Computed values

Compound, Space group, Functional, Remark, Heat of formation [eV/atom], measured
monoclinic Rb₄K₂Co₂O₅, C2/m, PBE+U, -, -1.40, -
trigonal Ga₂NAs, P3m1, DFT-r2SCAN, -, -0.20, -
PbHfH6, C2/m, RPBE, -, 0.13, -
orthorhombic Fe₂PtCo, Pmmm, SCAN, doubtful: it includes the strain energy of another functional's geometry, -0.27, -
orthorhombic VSi, Cmmm, rSCAN, doubtful: it includes the strain energy of another functional's geometry, -0.31, -
rhombohedral PbSi₄C₅, R3m, PET-OMat-S (machine-learned potential), -, 0.25, -
tetragonal Hf₅CN₄, I4/m, DFT (LDA), -, -2.19, -
orthorhombic Ga₄PSb₃, Amm2, PET-OMAD-S (machine-learned potential), -, -0.15, -
cubic PbCaZrSnO₆, F4̄3m, DFT-r2SCAN, doubtful: it includes the strain energy of another functional's geometry, -2.55, -
Cu2TlSe2, I4/mmm, DFT-r2SCAN, doubtful: it includes the strain energy of another functional's geometry, -0.30, "formation enthalpy = -118.6 kJ/mol (298 K, EMF of cells with a Cu+ solid electrolyte)"
tetragonal Co₃BN₃, P4/mmm, rVV10, not the ground state; doubtful, 0.26, -
hexagonal SrInSn, P6₃/mmc, DFT-PBEsol, -, -0.55, -